Compound	Space group	Case	Theory	Result	lab value
scheelite-type RbOsO4	-	-	r2SCAN	mean atomic volume 19 Å^3/atom	-
Ca2LaGeS4Cl3	Cmc21	-	r2SCAN	effective mass of electrons along the crystallographic c axis 0.48 m₀; electron effective mass along a 1.2 m₀; m_e* along b 1.3 m₀	-
Ba2 Cu1 Ga7	P-4m2, tetragonal	-	r2SCAN	wavelength of the reflectance dip 450 nm; reflectance at the dip 55 %	-
SnGe2Te2Se	Cmc21	-	HSE06	calculated VBM–CBM gap 0.8 eV	-
Cs1 O8 Os2 Rb3	P-3m1, trigonal	-	r2SCAN	largest sphere-integrated spin magnetisation 0.66 Bohr magnetons	-
Al6 La2 Pt1 Si4	R-3m, rhombohedral	-	r2SCAN	elastic tensor component C11 163 GPa; elastic tensor component C12 50.7 GPa; elastic tensor component C13 51.4 GPa; elastic tensor component C33 156 GPa; elastic tensor component C44 46.7 GPa; elastic tensor component C14 13.0 GPa	-
La1 Sn2	Cmmm, orthorhombic	-	r2SCAN	volume-normalised absorption cross-section of a small spherical particle in water over 400–700 nm 18 μm²/μm³; volume-normalised absorption cross-section of a small spherical particle in water over 700–1350 nm 5.5 μm²/μm³	-
Cd3 Cl8 Co1	R-3m, rhombohedral	-	HSE06	calculated minimum direct energy gap 4.41 eV	-
Ag1 Ca2 Zn7	P-4m2, tetragonal	-	r2SCAN	Re ε_r at 633 nm wavelength -20; optical dielectric constant (imaginary part, 633 nm) 9.2	-
Na3SrEu2Sb2As	Amm2	121Sb Mössbauer spectrum	r2SCAN+rVV10	Sb isomer shift relative to InSb 1.53 mm/s; Mössbauer quadrupole coupling of antimony 0.93 mm/s; principal EFG component V_zz at the Sb site -2.12 ×10²¹ V/m²; (V_xx − V_yy)/V_zz at the Sb site 0.58	-
Cs2 Ga2 S3 Te1	Cm, monoclinic	-	r2SCAN+rVV10	effective mass of electrons 0.87 m₀	-
Ag1 Ba5 P1	P21/m, monoclinic	-	r2SCAN	mean atomic volume 47 Å^3/atom	-
Mo2IrPd	Pmm2	-	r2SCAN	resistivity × MFP, worst axis 12.1 ×10⁻¹⁶ Ω m²	-
Ge5 Sr3	Cmcm, orthorhombic	-	r2SCAN	volume-normalised absorption cross-section of a small spherical particle in water over 400–700 nm 12 μm²/μm³; volume-normalised absorption cross-section of a small spherical particle in water over 700–1350 nm 6.7 μm²/μm³	-
Br1 I2 In1	P1, triclinic	-	r2SCAN+rVV10	average volume of indium atoms by Bader partitioning 16.8 Å³; average volume of iodine atoms by Bader partitioning 45.4 Å³; average volume of bromine atoms by Bader partitioning 38.4 Å³	-
Fe1 Ir5 W4	P4/mmm, tetragonal	193Ir Mössbauer spectroscopy	r2SCAN	site-averaged isomer shift δ_IS (rel. to Ir metal) 0.71 mm/s	-
manganese distannide (MnSn2)	I4/mcm, tetragonal	-	r2SCAN	electronic density of states at the Fermi level N(E_F) 0.43 per eV per atom	-
cotunnite (lead(II) chloride)	-	-	HSE06	calculated minimum direct energy gap 4.13 eV; calculated E_g (with SOC) 3.35 eV; calculated minimum direct band gap with spin-orbit coupling 3.51 eV	band gap 4.86 eV (probably a direct gap, at an unstated temperature, from optical spectra, on microcrystals embedded in NaCl), band gap 4.86 eV (orthorhombic, 5 K, from n=1 and n=2 excitons, assumed hydrogenic, exciton series)
AgSc2PuO8	C2/m	-	r2SCAN	minimum Pu–O interatomic distance 1.84 Å; minimum Ag–O interatomic distance 1.99 Å; minimum Sc–O interatomic distance 2.04 Å	-
Ce1 Er1 Se3	Cmcm, orthorhombic	-	r2SCAN+rVV10	net magnetic moment excluding Er 4f moments 1 μB per formula unit; magnetisation without the erbium 4f contribution 0.088 T	-
ScIrZn2	I4/mmm	-	r2SCAN	bulk modulus K 146 GPa	-
C28H22CuN8O6	P-1, triclinic	-	HSE06	max abs(m) in Cu atomic spheres 0.71 Bohr magnetons	-
Br5 Cu1 Rb2	I4mm, tetragonal	-	r2SCAN+rVV10	effective mass of electrons 2.30 m₀	-
C12H9F6N4P	P21, monoclinic	-	r2SCAN+rVV10	conduction-band density-of-states effective mass 3.8 m₀; conduction band effective density of states N_c at 300 K 1.9e+20 cm^-3; energy offset of the second conduction band from the first 0.04 eV; effective hole mass 22 m₀; valence-band density-of-states effective mass 12 m₀; effective valence band density of states (300 K) 1e+21 cm^-3	-
Np1 O6 Pd1 Sr1	P-31c, trigonal	-	r2SCAN	calculated VBM–CBM gap 1.5 eV	-
Br6 In1 K2 Na1	P21/c, monoclinic	-	r2SCAN+SOC	valence-band spin splitting Δ_v 0.00 meV; spin-splitting coefficient α_VB 0.00 eV Å; magnitude of the conduction-band spin splitting 0.00 meV; spin-splitting strength α in the conduction band 0.00 eV Å	-
Co1 F6 Ni1 Sn1	P312, trigonal	-	r2SCAN+U	E_above_hull 57 meV/atom; D_calc 4.63 g cm⁻³; formation energy with SOC -2.302 eV per atom	-
TlAgPdF6	P42nm	-	r2SCAN	E_f -1.6 eV per atom	-
Al4 La5 Mg1	P4/mmm, tetragonal	-	r2SCAN	minimum La–Al interatomic distance 3.27 Å; minimum La–Mg interatomic distance 3.47 Å	-
Ca2 La1 Mg5	I4/mmm, tetragonal	-	r2SCAN	mean atomic volume 29 Å^3/atom	-
Rb3Sc3PaS8	R-3m	-	r2SCAN+rVV10	principal EFG component V_zz at the Rb site -7.21 ×10²¹ V/m²; (V_xx − V_yy)/V_zz at the Rb site 0.62; absolute value of eQV_zz/h at the rubidium nucleus 23.3 MHz; highest Rb NQR frequency 12.3 MHz; principal EFG component V_zz at the Sc site 0.54 ×10²¹ V/m²; (V_xx − V_yy)/V_zz at the Sc site 0.66	-
Ba2 Hf1 Te5 Zn1	Cmc21, orthorhombic	-	r2SCAN+rVV10	conduction-band density-of-states effective mass 0.80 m₀; conduction band effective density of states N_c at 300 K 1.8e+19 cm^-3; energy offset of the second conduction band from the first 0.12 eV; effective hole mass 0.86 m₀; valence-band density-of-states effective mass 1.0 m₀; effective valence band density of states (300 K) 2.6e+19 cm^-3	-